crystal, space group, system, lab value, theory, remark, magnetic moment [μB per atom]
Ti3NbMoSi3, P4mm, on the lattice of Ti3NbMoAl3, -, optB86b-vdW, -, 0.13
BaSrCaFeO5, "Imm2, orthorhombic", at 4 GPa, -, MVS, -, 0.44
thortveitite-type Co2As2O7, -, at 15 GPa, -, HSE06 hybrid DFT, -, 0.55
Mn3ZnC, "Pm-3m, cubic", "+2.4% biaxial strain in the (110) plane, other dimensions held", "unstrained Mn3ZnC (perovskite, Pm-3m): saturation moment per atom 0.6 μB", DFT (PBEsol), -, 1.35
VCrIr3Fe3, "P-6m2, hexagonal", -, -, r2SCAN meta-GGA, doubtful: two programs disagree under PBEsol, 0.60
HfCoNiIn, I-4m2, -, -, BEEF-vdW, -, 0.26
L10 NiFe, -, +3.6% shear strain between [001] and [100], "unstrained Fe0.5Ni0.5 (alloy, Fm-3m): saturation moment per atom 1.65 μB (magnetisation)", TPSS, -, 1.63
NaTbO2, "I4_1/amd, tetragonal", -1% biaxial strain in the (001) plane, -, r2SCAN meta-GGA, -, 1.50
IrNi, Pm-3m, on the lattice of IrAl, -, HSE06 hybrid DFT, -, 1.12
EuIn2O4I, "P4/mmm, tetragonal", -, -, LDA+U+SOC, -, 0.74
Y2CrN, "R-3m, rhombohedral", -, -, MS-B86bl, -, 0.81
CrC, "Fm-3m, cubic", -, -, AM05, -, 0.61
Co2Ag3, "R-3m, rhombohedral", -, -, r2SCAN meta-GGA, -, 0.76
CdI2-type VI2, "P-3m1, trigonal", -1.5% uniaxial strain along [1-100], -, r2SCAN+rVV10, -, 1.00
NaNdSe2, "R-3m, rhombohedral", -, -, r2SCAN meta-GGA, -, 0.75
Ba3Cr2S6, "I4/mmm, tetragonal", -, -, r2SCAN meta-GGA, -, 0.55